Computed values

LiSbS$_{2}$ (R$\bar{3}$m) by PBE → mean electron effective mass 0.30 m_e
ordered Ge$_{0.5}$Si$_{0.5}$S$_{2}$ (I$\bar{4}$) by r2SCAN+D4 → volume 22.6 Å³/atom
KCu$_{3}$Te$_{2}$ (C2/m) by r2SCAN+rVV10 → volume 22.8 Å³/atom; vs lab value: volume = 23.66 Å³/atom (diffraction)
LuAgTe$_{2}$ (P$\bar{4}$2$_{1}$m) by r2SCAN, of the electrons alone, at long wavelengths → birefringence 0.131, refractive index 3.159
NaTl$_{2}$AlF$_{6}$ (Fm$\bar{3}$m) by r2SCAN → electronic permittivity by r2SCAN 2.89
Nd2V2O4(SeO3)4·H2O (C2/c) by r2SCAN (remark: 4f moments left out) → net magnetic moment 0.00 μB/atom
RbHTe (P6$_{3}$mc) by r2SCAN → volume 36.1 Å³/atom
Sn5SiO4(PO4)2 (Cc) by r2SCAN+rVV10 → volume 16.2 Å³/atom
InTeI (Pmmn) by r2SCAN+rVV10 (remark: without LO-TO splitting) → highest zone-center phonon frequency 164 cm-1
YCH (C2/m) by isotropic Eliashberg theory in r2SCAN → superconducting temperature by isotropic Eliashberg theory in r2SCAN 1.6 K
LuAgMgS3 (P3m1) by an independent-particle absorption spectrum (r2SCAN, shifted to HSE06's gap) → electronic permittivity by independent particles 5.72, long-wave birefringence by independent particles 0.069, long-wave refractive index by independent particles 2.39, spread of the onset of absorption between polarisations 0.43 eV, calculated height of the onset of absorption above the band gap 1.48 eV
BiSiTe$_{3}$ (R$\bar{3}$) by rev-vdW-DF2 → volume 33.3 Å³/atom